formula	symmetry	case	functional	volume [Å³ per atom]	experiment
zinc blende gallium(III) antimonide	F-43m, cubic	-	GGA-PBE	30	-
C15 ZrZn2	Fd-3m	-	MACE-MPA-0 (machine-learned potential)	17	volume = 16.86 Å³/atom (diffraction)
Ta2O5 (ditantalum pentoxide)	Cmmm, orthorhombic	uniaxial strain ε = -0.8% along [100]	r²SCAN	14	unstrained Ta2O5 (Pmmm): volume = 12.73 Å³/atom (diffraction)
SiSe2	I-42d	-	GGA-PBE	27	SiSe2 (Ibam): volume = 28.25 Å³/atom (diffraction)